DD-RSH-CAM with spin-orbit coupling predicts that cotunnite HfO2 (Pnma) has a calculated band gap of 5.60 eV. In the lab, HfO2 (phase not stated) shows a band gap of 5.8 eV (approximate value).
HSE06 predicts that ZrGeO4 (I41/amd) has a highest zone-centre vibrational wavenumber from HSE06, excluding the LO shift of 920 cm-1, a HSE06 differential Raman cross section per unit volume of the most intense peak above 50 cm⁻¹ of 125.1 10⁻⁹ per cm and steradian, a total Raman scattering efficiency above 50 cm⁻¹ (HSE06, LO modes excluded) of 492.0 10⁻⁹ per cm and steradian and a fraction of the total integrated Raman intensity in the strongest peak (HSE06) of 25 %. Measurements on ZrGeO4 (I41/a) find a highest zone-centre phonon of 802 cm⁻¹ (powder, Raman spectroscopy).
HSE06 predicts that K$_3$AlO$_3$ (potassium aluminum oxide) (C2/m) has an average volume per atom of 17.4 Å3/atom.
derived from HSE06, and from the Bethe-Salpeter equation (on r2SCAN's bands, from G0W0's gap), with any spin-orbit correction predicts that Sr2ZnGe2O7 (P-421m) has an E$_{opt}$ (lowest bright exciton, with any SOC correction) of 5.42 eV.
r2SCAN predicts that Zr$_3$Nb$_2$Ge$_3$ (zirconium niobium germanide) (P6$_3$/mcm) has a modulus of elasticity in shear of 73 GPa and a Young's modulus of 188 GPa.
r2SCAN, with independent particles predicts that thorium digermanide (Cmcm) has a thin-film extinction coefficient (k) at λ = 193 nm of 2.57, a n$_{film}$(193 nm) of 1.51 and a film thickness required to reach an optical density of 3 at 193 nm of 42 nm.
r2SCAN+rVV10 gives ordered MgTe$_{0.75}$S$_{0.25}$ (R3m) a net magnetic moment μ of 0.00 μB per atom.
LDA predicts that the Ni-Rh compound Ni$_5$Rh$_4$ (I4/mmm) (remark: the magnetic order is undecided) has a net magnetic moment μ of 0.33 μB per atom.
r2SCAN+rVV10 predicts that CdSnSbAs (Cc) has a net magnetic moment μ of 0.00 μB per atom.
r2SCAN+rVV10 gives Ga$_4$SnSb$_2$Te (I-42m) a lattice thermal conductivity κ$_a$ at 300 K from r2SCAN BTE calculations of 14.91 W/m·K, a κ$_{ph}$(300 K) parallel to b from the Peierls–Boltzmann equation at the r²SCAN level of 14.91 W/m·K, a κ$_L$,c(300 K) from DFT (r2SCAN) + phonon BTE of 13.34 W/m·K, a Λ$_{50}$ at 300 K (phonon BTE, r2SCAN) of 186.2 nm, an isotope-pure κ$_{ph}$ at T = 300 K, averaged over directions (BTE, r2SCAN) of 14.64 W/m·K and a τ$_{4ph}$⁻¹/τ$_{tot}$⁻¹ for heat-carrying modes (r2SCAN-BTE, T = 300 K) of 13.0 %.
r2SCAN gives Zn$_3$InAlO$_6$ (zinc indium aluminum oxide) (R3m) a net magnetic moment μ of 0.00 μB per atom.
r2SCAN+rVV10 predicts that Bi$_2$TeS$_2$ (R-3m) has a ΔE$_f$ of -0.31 eV/atom.
r2SCAN predicts that Ho2Ni2Cd3 (Cmmm) (remark: 4f levels left out) has a calculated band gap of 0.00 eV.
r2SCAN predicts that In$_2$GeTe (I-42d) has a lattice thermal conductivity κ$_a$ at 300 K from r2SCAN BTE calculations of 5.72 W/m·K, a κ$_{ph}$(300 K) parallel to b from the Peierls–Boltzmann equation at the r²SCAN level of 5.72 W/m·K, a κ$_L$,c(300 K) from DFT (r2SCAN) + phonon BTE of 5.18 W/m·K, a Λ$_{50}$ at 300 K (phonon BTE, r2SCAN) of 101.9 nm, an isotope-pure κ$_{ph}$ at T = 300 K, averaged over directions (BTE, r2SCAN) of 5.61 W/m·K and a τ$_{4ph}$⁻¹/τ$_{tot}$⁻¹ for heat-carrying modes (r2SCAN-BTE, T = 300 K) of 20.1 %.
r2SCAN gives La$_2$Al$_2$Ge$_3$ (lanthanum aluminum germanide) (R-3m) a modulus of elasticity in shear of 37 GPa and a Young's modulus of 94 GPa.
linear response in PBEsol predicts that ZrTaC$_2$ (zirconium tantalum carbide) (R-3m) has a λ$_{ep}$ of 0.51.